compound; symmetry; case; theory; remark; result; experiment
NbNiAl2; I-4m2; -; PBEsol; -; "lattice parameter a 3.773 Å; cell parameter along the c axis 8.095 Å; volumetric mass density 5.923 g/cc; ⟨d_NN⟩ 2.668 Å; shortest interatomic distance d_min 2.668 Å"; -
TiS; P-6m2; (11-20) surface, 9.8 Å film; PBE; -; work function Φ 3.63 eV; -
Al4TaTi; No. 74; -; PBE; -; "lattice parameter a 3.962 Å; length of lattice vector b 3.967 Å; cell parameter along the c axis 24.55 Å"; -
MgO; -; (001) film, about 8 Å thick; LDA; -; calculated minimum direct energy gap 3.727 eV; -
NaNCO; No. 160; neutral vacant Na site (VNa), 32-atom cell, from the pure elements; PBEsol+D3(BJ); doubtful: it includes the strain energy of another functional's geometry; ΔE_f 5.13 eV; -
TiZrHfGeO8; No. 82; -; PBEsol; -; volume per atom 10.4 Å³/atom; -
ZnSiAsSb; -; (11-20) film, about 8 Å thick (on the ordered crystal's own axes), with P for the outermost As; PBEsol; -; "⟨d_NN⟩ 2.361 Å; thickness excluding van der Waals radii 6.603 Å; nearest-neighbour distance from a substitution site to the rest of the slab 2.149 Å"; -
Pd2Si; P-62m; -; PBEsol; -; formation enthalpy -0.76 eV/atom; formation enthalpy = -240 kJ/mol (298 K)
Mo3WS8; No. 1; substitutional Sc on the Mo site (ScMo) (site 2 of 3), 1 in 12; PBE+D3(BJ); doubtful; "total spin moment m_s of the cell 0.418 μB; maximum local spin moment 0.051 μB"; -
SnGeSTe; Cm; -; HSE06@PBE; -; calculated band-gap energy 0.20 eV; -
VTi2HfO8; No. 6; substitutional W on the Ti site (W_Ti) (site 2 of 2), 1 in 4; BLYP; doubtful: the moment doesn't fit the electron count, so bands are partly filled on this k-mesh; "total spin moment m_s of the cell 3.75 μB; maximum local spin moment 1.158 μB"; -
Si4C3Ge; No. 215; -; PBE; -; lattice parameter a 4.687 Å; -
GaInTe2; No. 23; -; PBE0; doubtful: it includes the strain energy of another functional's geometry; energy of mixing ΔE_mix (reference states: InTe and GaTe, both in space group I4/mcm) 7.471 meV/atom; -
rock salt LiCl; -; (001) face, 15.4 Å film; PBEsol; -; IP 7.04 eV; -
HfTiGe2Si2; F222; -; PBE; -; "lattice parameter a 5.058 Å; length of lattice vector b 8.663 Å; cell parameter along the c axis 8.876 Å"; -
TaAlO4; No. 12; (001) face, 12.4 Å film; WC; doubtful: it includes the strain energy of another functional's geometry; E_surf 0.92 J/m2; -
TiGe2O6; No. 5; (001) face, 11.7 Å film; HSE06; -; calculated minimum direct energy gap 5.858 eV; -
GeSSe; P3m1; -; PBE+D3(BJ); -; volume per atom 20.8 Å³/atom; -
GaAs; -; (110) face, 18.3 Å film; HSE06@PBE; -; IP 5.25 eV; ionisation energy = 5.56 eV ((110) face)
VTiCN; No. 123; (110) face, 4.1 Å film; r2SCAN; -; DOS near E_F (about ±0.2 eV) 0.512 states/eV per atom; -
ZrN; No. 63; neutral vacant Zr site (VZr), under +2.25% of biaxial strain in the (10-10) plane, 32-atom cell; LAK; -; DOS near E_F (about ±0.4 eV) 0.292 states/eV per atom; -
In2GaSb3; Pm; -; r2SCAN; -; volume per atom 33.1 Å³/atom; -
In; No. 64; (001) face, 12.6 Å film; SCAN; doubtful; DOS near E_F (about ±0.2 eV) 0.271 states/eV per atom; -
Al; -; (111) face, 11.5 Å film; LDA; doubtful: it includes the strain energy of another functional's geometry; E_surf 1.01 J/m2; Al (Fm-3m): mean surface energy = 0.98 J/m² (crystal-vapor)